Computed values

[PBE+D3(BJ)] V₂SSe₂ in P3̄m1, at p = 4 GPa: theoretical bandgap energy = 0.00 eV
[WC] SnPbMo₆ in Pm3̄, fixed Nb₆PbSn cell: density of states within about 0.2 eV of the Fermi energy = 0.704 states/eV per atom
[DFT (PBEsol)] Ta2Nb3N5 in C2/m: enthalpy of formation = -1.17 eV/atom
[SCAN] AuNa₃O in Pm3̄m: theoretical minimum direct energy gap = 1.341 eV
[MACE-MPA-0+D3(BJ) (machine-learned potential)] Al₄GaInN₆ in P3m1, +2.4% (112̄0) biaxial strain: average volume per atom = 11.8 Å³/atom
[PBE+D3(BJ)] ordered In₀.₅Ga₀.₅S in R3m: enthalpy of formation = -0.62 eV/atom
[DFT (PBEsol)] Hf₃WO₈ in Cmmm (remark: doubtful: the average over energy may be far from the value at the Fermi level itself, and can even change the other way): density of states within about 0.4 eV of the Fermi energy = 0.507 states/eV per atom
[DFT (PBEsol)] TaW in P2/m, +0.5% uniaxial strain along [100]: average volume per atom = 16.5 Å³/atom
[rVV10] SnGeS₂Te₂ in Pm, at p = 3 GPa: theoretical bandgap energy = 0.00 eV
[LAK] Sn₂NiPdAg₄ in Pm: density of states within about 0.2 eV of the Fermi energy = 0.436 states/eV per atom
[GLLB-SC] Ba₃AsPO₈ in R3m, +4.5% uniaxial deformation along [0001], cell otherwise fixed (remark: doubtful): m_h* (harmonic average over directions) = 3.086 m_e
[r²SCAN+rVV10] D019 Ti3Ga in P63/mmc, +0.75% uniaxial strain along [11-20]: average volume per atom = 16.1 Å³/atom; vs measured: unstrained Ti3Ga (P63/mmc): volume = 16.54 Å³/atom (diffraction)
[PET-MAD-S 1.6 (machine-learned potential)] Y₃GeF₅ in P6̄2m: isotropic shear modulus μ (Hill approximation) = 23.19 GPa, Young's modulus (Voigt–Reuss–Hill average) = 62.18 GPa, elastic modulus C11 = 114.0 GPa, elastic modulus C12 = 55.31 GPa, elastic modulus C13 = 28.13 GPa, elastic modulus C33 = 135.2 GPa
[DFT (PBE)] MoPt2-type VPt2 in Immm (remark: doubtful: it includes the strain energy of another functional's geometry): enthalpy of formation = -0.54 eV/atom; vs measured: formation enthalpy = -111.6 kJ/mol (direct synthesis calorimetry at 1473 K)
[DFT (r2SCAN)] GaZnAu in F4̄3m: average volume per atom = 18.4 Å³/atom
[DFT (PBEsol)] Ga₂AlN₃ in Cc, -1.5% [100] uniaxial strain: electron effective mass m* = 0.22 m_e